Within PBE, the (11-20) surface of Zn$_5$S$_2$Se$_2$Te in R3m (6.0 Å thick film) (remark: doubtful: it includes the strain energy of another functional's geometry) is found to have a surface energy of 0.36 J/m2.
The (11-20) surface of LaCo2Ge in R-3m (6.1 Å film) was studied in vdW-DF, where its work function equals 3.12 eV.
The (001) surface of MoPt2-type Ni$_2$V (11.3 Å thick film) was studied in PBE (remark: doubtful: it includes the strain energy of another functional's geometry), where its surface energy equals 2.67 J/m2.
N substituting for O (3-fold site) in ScHO2 in Cmc21 (25% N) was studied in r²SCAN+D3(BJ) (remark: doubtful), where its largest spin moment on one atom equals 0.587 μB.
Within revPBE+D3(BJ), In$_2$SbP in P-4m2 (remark: doubtful) is found to have a shear modulus (Hill average) of 20.26 GPa, a Young's modulus (Hill average) of 53.96 GPa, a Poisson's ratio (Hill average) of 0.332, a longitudinal speed of sound in a polycrystal of 3.903 km/s, a transverse speed of sound in a polycrystal of 1.958 km/s and an elastic Debye temperature of 210.3 K.
Within PBEsol, GeSi$_2$C$_2$Sn in I-4m2 is found to have a density of states within about 0.4 eV of the Fermi level of 0.158 states/eV per atom.
Within PBEsol, MoWSi$_2$C$_4$ in P3m1 is found to have a density of states within about 0.4 eV of the Fermi level of 0.383 states/eV per atom.
chalcopyrite CuInSe2 in I-42d was studied in PBE, where its volume equals 25.5 Å³/atom. As measured, it has a volume of 24.26 Å³/atom (diffraction).
V$_2$ZrSi$_6$ in C222 was studied in r²SCAN, where its density equals 4.796 g/cm³, its mean distance to the nearest neighbour equals 2.512 Å, its lattice constant a equals 4.758 Å, its lattice constant b equals 8.114 Å, its lattice constant c equals 6.487 Å and its mean distance from V to its 10 nearest neighbours equals 2.648 Å.
Within PBE, the (110) surface of Zn$_3$SO$_2$ in Cmc2$_1$ (10.4 Å thick film) is found to have a surface energy of 0.52 J/m2.
A sheet of In$_6$Se$_5$S in Cm (2L) was studied in PBE0@PBE (remark: doubtful), where its ionization energy equals 6.48 eV.
Within PBEsol, a B-on-C substitution in Zr$_2$CSn MAX phase in P6$_3$/mmc (substituted fraction x = 1/8) (remark: doubtful: it includes the strain energy of another functional's geometry) is found to have a substitution energy of 0.85 eV.
Within HSE06@PBE, a sheet of bismuth tellurium iodide in P3m1 (3L) is found to have a calculated band gap of 1.34 eV. Experiment gives bulk BiTeI (P3m1) an optical gap of 0.45 eV (295 K, indirect edge, includes energy of participating phonon, absorption edge).
Within HSE06@PBE, the (110) surface of cubic diamond (carbon) (H-terminated 3.8 Å slab) is found to have an ionization energy of 4.47 eV.
Within PBE, Sc4InN5 in C2/m is found to have a calculated band gap of 0.72 eV.
Within PBEsol, the (010) surface of nickel monogermanide in Pmmn (10.1 Å thick film) (remark: doubtful: it includes the strain energy of another functional's geometry) is found to have a surface energy of 1.33 J/m2.
Within PBE, a S-on-Cl substitution (site 3 of 4) in AgNaCl$_2$ in P2/m (substituted fraction x = 1/12) is found to have a lattice constant a of 6.970 Å, a lattice constant b of 3.916 Å, a lattice constant c of 9.846 Å, a mean distance from the doped site to its 6 nearest neighbours of 2.664 Å and a change in volume per atom of -0.629 %.
The (101) surface of bismuth oxyselenide in I4/mmm (3.7 Å thick film) was studied in PW91 (remark: doubtful: it includes the strain energy of another functional's geometry), where its surface energy equals 0.50 J/m2.
Within r²SCAN+D3(BJ), In$_5$P$_4$Sb in Cm is found to have a calculated gap between filled and empty levels of 0.000 eV.
W3Au in Fm-3m was studied in PBE, where its volume equals 16.6 Å³/atom.
The (11-20) surface of ZnCdSe$_2$ in P3m1 (8.4 Å thick film) was studied in PBEsol, where its electron affinity equals 4.23 eV.
Se$_2$S in C2 was studied in LDA (remark: doubtful: it includes the strain energy of another functional's geometry), where its energy of mixing from Se and S in the P3221 structure equals 20.54 meV/atom.
A sheet of Fe2AsI in P4mm (1 layer) was studied in HSEsol, where its calculated band gap equals 0.00 eV.
Within PW91, the (010) surface of sinoite (disilicon dinitride oxide) (8.3 Å thick film) (remark: doubtful: it includes the strain energy of another functional's geometry) is found to have a surface energy of 2.17 J/m2.